crystal; space group; system; functional; remark; maximum zone-center phonon frequency (no LO-TO splitting) [cm-1]; experimental value
Al3GaN2As2; Cmm2; -; DFT (r2SCAN); without LO-TO splitting; 532; -
PtSTe; F-43m, #216; -; DFT-PBEsol; without LO-TO splitting; 320; -
NbNiSi; Imma, #74; -; hybrid DFT (HSE06); without LO-TO splitting; 491; -
Sc2NbAlC; P4/mmm, #123; -; DFT-PBEsol; without LO-TO splitting; 647; -
ordered Pd2In0.5Ga0.5Al2; C2/m, #12; -; DFT-PBEsol; without LO-TO splitting; 334; -
Ag3Al5; Fmm2, #42; -; PET-OMAD-S (machine-learned potential); without LO-TO splitting; 304; -
CoRh4Ti5; P4/mmm, #123; -; DFT-PBEsol; without LO-TO splitting; 299; -
ordered Ga0.5Al0.5P; P3m1, #156; +2.4% shear deformation between [1-100] and [0001]; DFT (r2SCAN); without LO-TO splitting; 444; -
KAg2InCl6; R-3, #148; -; DFT (r2SCAN); without LO-TO splitting; 264; -
SnI2; P3m1, #156; lattice parameters set to PbI2 values; r2SCAN+rVV10; without LO-TO splitting; 144; -
Pt5Sn; P-62m; -; DFT-PBEsol; without LO-TO splitting; 179; -
Mg4SnSSe4; R3m, #160; -; PET-MAD-S 1.6 (machine-learned potential); without LO-TO splitting; 333; -
CsSnFBr2; P21/m; -; DFT (r2SCAN); without LO-TO splitting; 448; -
VSe; P63/mmc; -; MACE-MPA-0 (machine-learned potential); "not the ground state; without LO-TO splitting"; 205; -
CsCl-type VRu; -; -; DFT-PBEsol; without LO-TO splitting; 89; -
Sc2S3; C2/m, #12; -0.75% axial strain in the [010] direction; DFT (r2SCAN); without LO-TO splitting; 377; -
Mg3Nb2O8; C2/m, #12; under uniaxial strain of -4.5% in the [001] direction, other dimensions fixed; DFT (r2SCAN); without LO-TO splitting; 873; -
Ni2AuCd; P4/mmm, #123; under uniaxial strain of +1% in the [100] direction, other dimensions fixed; DFT (r2SCAN); without LO-TO splitting; 219; -
TaV3C4; Pm-3m, #221; -; GFN1-xTB (tight binding); without LO-TO splitting; 1004; -
ScCN2F; Cmcm, #63; -; DFT-PBEsol; without LO-TO splitting; 2102; -
Ti2TaBi; P4/mmm, #123; -; hybrid DFT (HSE06); without LO-TO splitting; 252; -
ordered In0.5Ga0.5Se; Pmn2_1, #31; -; PET-OMAD-S (machine-learned potential); without LO-TO splitting; 257; -
Sr4NiPtCu2P4; Imm2, #44; under biaxial strain of +2% in the (001) plane; MACE-MPA-0 (machine-learned potential); without LO-TO splitting; 282; -
AuCd-type NbPt; -; -; SG4; without LO-TO splitting; 217; -
cubic HgTe; F-43m, #216; -; DFT (r2SCAN); without LO-TO splitting; 101; HgTe (zinc blende, F-43m): highest zone-centre phonon 116 cm⁻¹ (film, 1.5 K, resonant Raman scattering)
Ti3Se; R-3c, #167; -; hybrid DFT (HSE06); without LO-TO splitting; 361; -
Nb2Ru; P-3m1, #164; lattice parameters set to Hf2Ru values; MACE-MPA-0 (machine-learned potential); without LO-TO splitting; 196; -
ordered ZnS0.25Te0.75; Amm2, #38; -; DFT (r2SCAN); without LO-TO splitting; 263; -
Na2CdSTe; P3m1, #156; +1.12% shear deformation between [1-100] and [0001]; SOGGA; without LO-TO splitting; 259; -
GeS; P3m1, #156; under biaxial strain of -1% in the (0001) plane; rev-vdW-DF2; without LO-TO splitting; 350; -
CoMn; Pm-3m, #221; -; DFT-PBEsol; without LO-TO splitting; 274; -
Ir2PtNi; I-4m2, #119; -; DFT (r2SCAN); without LO-TO splitting; 222; -